DFT results

r2SCAN+D3(BJ) run on carbon diselenide [P42/mnm, tetragonal] finished: mean atomic volume = 30.7 Å³/atom
PET-OMat-S (machine-learned potential) run on Fe4Co4SiGe3 [P-1] finished: mean atomic volume = 11.7 Å³/atom
PET-OMat-S (machine-learned potential) run on Te4 Ti5 [I4/m, tetragonal], biaxially strained by +0.8% in the (100) plane finished: mean atomic volume = 22.0 Å³/atom [measured: unstrained Te4 Ti5 (I4/m): volume = 21.65 Å³/atom (diffraction)]
PBEsol run on Cd2 S3 Se3 Zn4 [P3m1, trigonal] finished: mean atomic volume = 22.5 Å³/atom
rev-vdW-DF2 run on tungsten sulfide selenide [C2/m, monoclinic] finished: mean atomic volume = 19.3 Å³/atom
r2SCAN run on C4 Mo1 Nb2 Ta1 [P1, triclinic], ordered P1 structure finished: mean atomic volume = 11.0 Å³/atom
HSE06 run on Mn1 Ni12 Pt3 [P4/mmm, tetragonal] finished: mean atomic volume = 12.4 Å³/atom
PET-OMAD-S (machine-learned potential) run on Be1 Hg3 S4 [R3m, rhombohedral] finished: mean atomic volume = 22.3 Å³/atom